monoclinic RbMoO3Cl in Cm
functional: HSE06
theoretical energy gap: 3.70 eV

tetragonal Ca2LaHF6 in I4/mmm
functional: r²SCAN
theoretical energy gap: 3.50 eV

orthorhombic CeIrSi2 in Cmcm
functional: r²SCAN
theoretical energy gap: 0.00 eV

double perovskite Sr2AlTaO6 in Fm-3m
functional: HSE06
theoretical energy gap: 5.23 eV

hexagonal LuZn3N3 in P6_3/mmc
functional: HSE06
theoretical energy gap: 1.66 eV

perovskite KMgF3 in Pm-3m
functional: HSE06
theoretical energy gap: 9.72 eV

demicheleite-(I) (BiSI)
functional: HSE06
theoretical energy gap: 2.48 eV
experiment: band gap = 1.5 eV (powder, room-temperature diffuse reflectance)

orthorhombic Zn2SeBr2 in Cmc2_1
functional: HSE06+D3
theoretical energy gap: 3.32 eV

trigonal BaZnO2 in P3_121
functional: r2SCAN+rVV10
theoretical energy gap: 2.82 eV

YAgS2 in Pnma
functional: DD-r2SCANH with spin-orbit coupling
theoretical energy gap: 3.56 eV

orthorhombic HfGeTe4 in Cmc2_1
functional: HSE06
theoretical energy gap: 0.82 eV
experiment: optical gap = 0.6 eV (assuming an indirect gap, at room temperature, from a Tauc plot of absorption)

monoclinic NaBiO2 in C2/c
functional: G0W0 with spin-orbit coupling
theoretical energy gap: 2.43 eV

trigonal Tl4V2O7 in P-3m1
functional: G0W0 with spin-orbit coupling
theoretical energy gap: 3.89 eV

rhombohedral K3P11 in R32
functional: HSE06 with spin-orbit coupling
theoretical energy gap: 2.56 eV

Ruddlesden-Popper SrLa2Al2O7
functional: HSE06
theoretical energy gap: 4.38 eV

monoclinic BaSnV2O8 in C2/m
functional: HSE06
theoretical energy gap: 4.84 eV